Computed values

crystal & symmetry & system & experiment & method & remark & magnetic moment per atom [μB/atom] \\
\hline
Nb2Co3Ag & R-3m & -1% uniaxial strain along [1-100] & - & PBE & doubtful & 0.79 \\
KRbMn$_{2}$F$_{6}$ & Fm$\bar{3}$m & - & - & PBEsol & - & 0.00 \\
CsCl-type CoSi & Pm-3m & - & - & PBE & - & 0.30 \\
MnSe$_{2}$ & Pa$\bar{3}$ & - & MnSe2 (P-3m1): saturation moment per atom = 1.3 μB (monolayer, film, approximate, MBE-grown on GaSe-seeded GaAs) & PBEsol & - & 0.34 \\
VCrAs2Cl2 & #187 & ε = +1% along [11-20], all other strain components zero & - & rev-vdW-DF2 & doubtful & 0.07 \\
Fe$_{4}$Co$_{5}$Pt & Cmmm & - & - & PBEsol & - & 1.93 \\
Mn$_{2}$PtZn & P4/mmm & - & - & r²SCAN & - & 0.00 \\
Fe1 K2 O3 Rb1 & No. 12 & - & - & r²SCAN & - & 0.00 \\
RbMnFeF$_{6}$ & C2/c & - & - & PBE+U & - & 0.00 \\
Ni2AuAg & Pmm2 & -3% uniaxial strain along [100] & - & WC & - & 0.16 \\
Fe$_{5}$W$_{3}$ & Im$\bar{3}$m & - & - & AM05 & - & 1.10 \\
Bi$_{2}$FeAlO$_{6}$ & R3 & +4.5% shear, axes [1$\bar{1}$00] and [0001] & - & HSE06 & - & 0.50 \\
Pt3Fe & Cmmm & +4.5% biaxial strain in the (001) plane, other dimensions held & unstrained Fe0.25Pt0.75 (alloy, Fm-3m): saturation moment per atom = 0.94 μB (4.2 K, magnetization) & LDA (VWN) & - & 1.01 \\
rock salt VO & - & (110)-plane biaxial strain: -1.5% & - & PBEsol & - & 0.00 \\
VSnS3Se & P3m1 & - & - & r²SCAN+rVV10 & - & 0.18 \\
MnPdNi2 & Pmmm & on the lattice of MnFeNi2 & - & LDA & - & 0.00 \\
Fe$_{5}$Co$_{3}$ & Im$\bar{3}$m & - & - & r²SCAN+rVV10 & - & 2.36 \\
VPBr & - & 2D sheet, ε$_{biax}$ = +2% in plane & - & PBEsol & doubtful & 0.05 \\
Fe4 Mg1 Ni1 O8 & No. 160 & - & Fe4 Mg1 Ni1 O8 (alloy, Fd-3m): saturation moment per atom = 0.2132 μB (nanostructure, 5 K, SQUID saturation magnetization) & LDA+U & not the ground state & 1.57 \\
HfVGeO6 & P3m1 & at 10 GPa & - & PBEsol & - & 0.11 \\
MnNiCr$_{2}$O$_{6}$ & R3 & - & - & PBE+U & - & 1.10 \\
wolframite-type FeNbO$_{4}$ & - & - & - & r²SCAN & not the ground state & 0.83 \\
Mn$_{2}$Ir$_{3}$Ni$_{3}$ & P4mm & - & - & LDA & - & 0.73 \\
Fe2Co4PbSi & R-3m & +0.5% biaxial strain in the (0001) plane & - & PBEsol & - & 1.19 \\
VWS2Se2 & #187 & -1% strain applied along the [1-100] axis & - & PBE+D3(BJ) & - & 0.12 \\
Sr$_{2}$VSnS$_{6}$ & P$\bar{3}$m1 & 6 GPa & - & HSE06 & - & 0.10 \\
Fe$_{2}$Co$_{2}$N & P4/mmm & (001)-plane biaxial strain: +0.8% & - & PBE & - & 1.60 \\
CrFeCoAg & F$\bar{4}$3m & - & - & LDA & - & 1.24 \\
Ba$_{2}$CoO$_{3}$ & C2/c & - & - & r²SCAN & - & 0.00 \\
FeNiHgPb & P4mm & - & - & PBEsol & - & 0.66 \\
Hf2CrN3 & P-3m1 & +3% biaxial strain in the (0001) plane & - & PBE & - & 0.30 \\
Ni5FeSn2 & Amm2 & at 15 GPa & - & PBEsol & - & 0.31 \\